Computed values

SnPbZnMgTe4 (P2/m, No. 10) was studied in r²SCAN, where its mean atomic volume equals 29.2 Å^3/atom.
BiCuSrSe3 (P2_1/m, No. 11) was studied in HSE06, where its mean atomic volume equals 26.6 Å^3/atom.
Within optB88-vdW, LuLiS2 (I4_1/amd, No. 141) is found to have a mean atomic volume of 19.5 Å^3/atom.
Nb2TaKRb2O9 (P3m1, No. 156) was studied in AM05, where its mean atomic volume equals 13.2 Å^3/atom.
Within HSE06, Zn5MgSTe4Se (Pm, No. 6) is found to have a mean atomic volume of 27.0 Å^3/atom.
Within r²SCAN, In6CuCo2Ni6 (R-3, No. 148) is found to have a mean atomic volume of 15.8 Å^3/atom.
In4Ni2MgCa (Amm2, No. 38) was studied in PBEsol, where its mean atomic volume equals 19.8 Å^3/atom.
Within PBEsol, WMoU2N8 (I4/mmm, No. 139) is found to have a mean atomic volume of 10.7 Å^3/atom.
ScLaO2S (Cmcm, No. 63) was studied in r²SCAN, where its mean atomic volume equals 17.3 Å^3/atom.
Within PBEsol, ferroelectric orthorhombic ZrO2 is found to have a mean atomic volume of 11.2 Å^3/atom. In experiments on it, the volume is 11.28 Å³/atom (diffraction).
PbTaSeS (C2/m, No. 12) was studied in PBEsol, where its mean atomic volume equals 22.5 Å^3/atom.
Within r²SCAN, In3Ni3LuY2 (Amm2, No. 38) is found to have a mean atomic volume of 19.7 Å^3/atom.
Al3In9P2Sb10 (Cm) was studied in MACE-MPA-0+D3(BJ) (machine-learned potential), where its mean atomic volume equals 31.4 Å^3/atom.
Within rev-vdW-DF2, BiSbS2I2 (Pmn2_1, No. 31) is found to have a mean atomic volume of 30.2 Å^3/atom.
Within r²SCAN, GaAlAuCuTa8 (P422, No. 89) is found to have a mean atomic volume of 17.0 Å^3/atom.
Within PBEsol, InHf4C2As (P-6m2, No. 187) is found to have a mean atomic volume of 16.4 Å^3/atom.
Within r²SCAN, GaAl5Hf2 (C222, No. 21) is found to have a mean atomic volume of 16.9 Å^3/atom.
rhombohedral Zn2GeO4 was studied in r²SCAN, where its mean atomic volume equals 13.3 Å^3/atom. In experiments on it, the volume is 13.41 Å³/atom (diffraction).
Within MACE-MPA-0 (machine-learned potential), Ni3MnBa4As4N2 (P1, No. 1) is found to have a mean atomic volume of 21.5 Å^3/atom.
Pb6Te3Se2S (Pmm2, No. 25) was studied in r²SCAN+rVV10, where its mean atomic volume equals 31.2 Å^3/atom.
Pd6Cu2Co (Immm, No. 71) was studied in PBEsol, where its mean atomic volume equals 13.6 Å^3/atom.
Ti3Ru2NiGa2Al (Amm2) was studied in AM05, where its mean atomic volume equals 14.2 Å^3/atom.
Within r²SCAN+D3(BJ), Sn2TiZrSe8 (P2, No. 3) is found to have a mean atomic volume of 25.4 Å^3/atom.
Zn3HgSe4 (P3m1, No. 156) was studied in Stillinger-Weber (force field), where its mean atomic volume equals 24.0 Å^3/atom.
ZrNiZn3 (P21/m) was studied in r²SCAN, where its mean atomic volume equals 14.8 Å^3/atom.
Within HSE06, Zn3Hg2MgCaS7 (Cm, No. 8) is found to have a mean atomic volume of 23.3 Å^3/atom.
MnZrP (Pnma, No. 62) was studied in PET-OMat-S (machine-learned potential), where its mean atomic volume equals 14.7 Å^3/atom.
Within PBEsol, PtNi2Zr5 (P-4m2, No. 115) is found to have a mean atomic volume of 17.7 Å^3/atom.
Within r²SCAN, Ni2V2Ba2AsP3 (C2, No. 5) is found to have a mean atomic volume of 19.9 Å^3/atom.
CuPt2Ti (I4/mmm, No. 139) was studied in PBEsol, where its mean atomic volume equals 14.0 Å^3/atom.
Ir3VTi2 (P4/mmm, No. 123) was studied in PET-OMAD-S (machine-learned potential), where its mean atomic volume equals 14.2 Å^3/atom.
Au5Pd7 (C2/m, No. 12) was studied in MACE-MPA-0 (machine-learned potential), where its mean atomic volume equals 16.6 Å^3/atom.